First-principles data

ScGa3InN5 [Imm2] was studied in r2SCAN meta-GGA, where its V/N equals 10.5 Å3/atom.
Within GW (G0W0 from r²SCAN), Mg₂ZnTe₃ [Cmc2₁] is found to have a computed bandgap of 3.61 eV.
InGaAl₃N₅ [Imm2] was studied in DFT (PBEsol), where its V/N equals 11.6 Å3/atom.
Within optPBE-vdW, cubic BaSnO₃ is found to have a V/N of 14.6 Å3/atom. When BaSnO3 (Pm-3m) is measured, the volume is 13.87 Å³/atom (diffraction).